Cu4CdHgBr8 (space group Amm2) was studied in DFT-PBEsol, where its V/N equals 26.3 Å³ per atom.

Within Stillinger-Weber (force field), CdZn6Se7 (space group R3m, No. 160) ((0001) biaxial strain, ε = -0.75%) is found to have a V/N of 23.2 Å³ per atom.

Zn2CdSnO4 (space group Imm2) was studied in SevenNet-0 (machine-learned potential), where its V/N equals 17.1 Å³ per atom.

Within DFT-PBEsol, CdSiO3 (space group P21/c) (+1% uniaxial strain along [010]) is found to have a V/N of 12.7 Å³ per atom. In the lab, unstrained CdSiO3 (P21/c) shows a volume of 12.62 Å³/atom (293 K, diffraction).

Within DFT-r2SCAN, Cd5S4Se (space group I4/m, No. 87) (ε_[001] = +2%, uniaxial) is found to have a V/N of 21.1 Å³ per atom.

Within DFT-r2SCAN, Ag2CdSiSe4 (space group I-42m, No. 121) is found to have a V/N of 25.7 Å³ per atom.

InB3N2P2 (space group Pmm2, No. 25) ((010) biaxial strain, ε = +1.5%) was studied in r2SCAN+rVV10, where its V/N equals 14.5 Å³ per atom.

Within PET-OMat-S (machine-learned potential), Al2NP (space group R3m) (at 4 GPa) is found to have a V/N of 14.7 Å³ per atom.

Within SevenNet-l3i5 (machine-learned potential), SrMnGa3 (space group Pm-3m, No. 221) is found to have a V/N of 21.5 Å³ per atom.

Within PET-OMat-S+D3(BJ) (machine-learned potential), Li6AsBi (space group P-6m2, No. 187) is found to have a V/N of 17.1 Å³ per atom.

Within r2SCAN+D3(BJ), Ta3ReS8 (space group P-6m2, No. 187) ((0001) biaxial strain, ε = +1.5%) is found to have a V/N of 19.6 Å³ per atom.

Within DFT-PBEsol, Ge (space group P43212) is found to have a V/N of 20.5 Å³ per atom. As measured, it has a volume of 20.45 Å³/atom (diffraction).